First-principles data

SCAN gives Pd$_{6}$OsZn (#123) a D(E) averaged from about 0.2 eV below to about 0.2 eV above E$_{F}$ of 0.842 states/eV per atom. r2SCAN+D4 predicts that corundum-type In$_{2}$O$_{3}$ (#167) has an electron effective mass of 0.19 m_0. Experimentally, In2O3 (Ia-3) has an electron mass of 0.3 m_e (density-of-states). PBEsol gives Ni$_{4}$MnPtFe$_{2}$ (#123) a lowest ω$_{opt}$(Γ) (< 0 if imaginary) of 128.1 cm⁻¹. HSE06@PBE gives a two-dimensional crystal of Sb$_{2}$S$_{3}$ (+0.8% uniaxial strain along a shortest lattice vector) an E$_{vac}$ − E$_{CBM}$ of 3.94 eV. PBEsol gives Ba$_{3}$OS$_{2}$ (#164) (P-3m1 order with 17% unlike pairs) a formation energy per atom of -2.24 eV/atom. GFN1-xTB (tight binding) predicts that C (R-3m) (-1% uniaxial strain along [0001]) has a calculated bandgap energy of 0.00 eV. When C (diamond, Fd-3m) is measured, the band gap is 5.45 eV (undoped). r2SCAN predicts that PdFe$_{3}$Mn (#107) has a D(E) averaged from about 0.2 eV below to about 0.2 eV above E$_{F}$ of 0.507 states/eV per atom, a spin polarisation of the electronic states near the Fermi level of -50.01 % and a largest local magnetic moment (spin contribution) of 3.761 μ_B. HISS gives Rh$_{3}$Ru$_{5}$ (#229) a D(E) averaged from about 0.2 eV below to about 0.2 eV above E$_{F}$ of 0.399 states/eV per atom, a spin polarisation of the electronic states near the Fermi level of -56.28 % and a largest local magnetic moment (spin contribution) of 2.658 μ_B. SevenNet-0 (machine-learned potential) predicts that La$_{2}$CaO$_{4}$ (#227) has an incompressibility of 92 GPa. r2SCAN gives TaY$_{3}$S$_{7}$ (#63) a crystallographic density D$_{x}$ of 4.379 g/cm3, a mean nearest-neighbor separation of 2.545 Å, a lattice parameter a of 8.866 Å, a lattice parameter b of 12.64 Å, a unit-cell edge length c of 9.099 Å and a first-shell ⟨d⟩ at the S site of 2.615 Å. MACE-MPA-0 (machine-learned potential) predicts that ZrMoN$_{2}$ (#187) (remark: doubtful: it relaxed to a cell whose proportions differ from the given one's by over 8%; without LO-TO splitting) has a highest phonon wavenumber at q = 0 (without LO–TO splitting) of 461 cm⁻¹. AM05 gives ordered La$_{2}$Ni$_{3}$PtSi$_{0.5}$Ge$_{3.5}$ (#121) a D(E) averaged from about 0.4 eV below to about 0.4 eV above E$_{F}$ of 0.613 states/eV per atom. r2SCAN gives SnAl$_{2}$O$_{5}$ (#58) a hole eff. mass (directional harmonic avg.) of 2.363 m_0. evGW0@r2SCAN predicts that Ta$_{2}$Sr$_{2}$O$_{7}$ (#12) (on the lattice of Sr2Bi2O7) has a calculated bandgap energy of 6.12 eV. As measured, unstrained Ta2Sr2O7 (Cmcm) has a band gap of 4.6 eV (powder). r2SCAN predicts that Hf9Ni11 (I4/m) (at 2 GPa) has a relative change in volume ΔV/V$_{0}$ of -1.191 %. HSE06+D3(BJ) gives Po2As2Se (R-3m) a calculated bandgap energy of 0.24 eV. MS1 predicts that AlZnTi (#194) (+2% uniaxial strain along [1-100], other dimensions held) (remark: doubtful) has a D(E) averaged from about 0.2 eV below to about 0.2 eV above E$_{F}$ of 0.486 states/eV per atom. LDA gives BaSe (P63/mmc) a cell volume per atom of 33.9 Å3/atom. As measured, BaSe (Fm-3m) has a volume of 35.94 Å³/atom (diffraction). r2SCAN predicts that ordered ScIr$_{2}$Sn$_{0.5}$Ge$_{0.5}$ (#129) has a Voigt–Reuss–Hill shear modulus of 90.86 GPa, a VRH Young's modulus of 237.7 GPa, a C$_{11}$ of 296.0 GPa, a C$_{12}$ of 176.7 GPa, a C$_{13}$ of 152.4 GPa and a C$_{33}$ of 302.6 GPa. revTPSS gives CdKRbO$_{2}$ (#107) (-3% biaxial strain in the (001) plane) an electron effective mass of 0.69 m_0. PBEsol predicts that Sc4SiGeS2 (P2/m) has a formation energy per atom of -1.39 eV/atom. HSE06 gives AlAuS$_{2}$ (#122) a cell volume per atom of 20.8 Å3/atom. r2SCAN predicts that ordered In$_{0.8}$Ga$_{0.2}$P (#166) (remark: doubtful) has a D(E) averaged from about 0.2 eV below to about 0.2 eV above E$_{F}$ of 0.431 states/eV per atom. SOGGA11 gives W2GaC (R3m) a formation energy per atom of -0.02 eV/atom.